Computed values

When AlB$_{3}$N$_{4}$ [Cm] (+1.6% uniaxial strain parallel to [100]) is calculated with DFT-HSE06, the calculated band gap is 3.9 eV.
We ran DFT-HSE06 on CuNb$_{5}$ [Cmmm] and found that its calculated band gap is 0.0 eV.
We ran TASK on Fr$_{2}$Na$_{3}$Cl$_{5}$ [C2/m] and found that its calculated band gap is 7.7 eV.
When SrBi$_{2}$ZrO$_{6}$ [R3] (under an applied pressure of 8 GPa) is calculated with AM05, the calculated band gap is 3.0 eV.
When PbTiO$_{3}$ [C2/m] (lattice fixed to that of PbHfO$_{3}$) is calculated with DFT-r2SCAN, the calculated band gap is 2.5 eV.
When zinc-blende GaSb [F$\bar{4}$3m] ((001)-plane biaxial strain: -2%) is calculated with DFT-HSE06, the calculated band gap is 0.9 eV. In the lab, unstrained GaSb (zincblende, F-43m) shows a band gap of 0.81 eV (4 K).
We ran DFT-r2SCAN on Cu$_{2}$HgSnTeSe$_{3}$ [Cm] and found that its calculated band gap is 0.0 eV.
We ran HLE17 on Na$_{2}$AgPoF [P4/mmm] and found that its calculated band gap is 0.0 eV.
We ran MS-PBEl on W$_{4}$AlC [I422] and found that its calculated band gap is 0.0 eV.
We ran CAM-B3LYP on monoclinic NiP2 [C2/c] and found that its calculated band gap is 3.7 eV. In the lab, it shows an optical gap of 0.73 eV (300 K, direct).
When Hf$_{3}$TiZr$_{4}$N$_{2}$ [Fmmm] is calculated with optB86b-vdW, the calculated band gap is 0.0 eV.
We ran CAM-B3LYP on CaTlSbI$_{4}$Br$_{2}$ [C2] and found that its calculated band gap is 5.2 eV.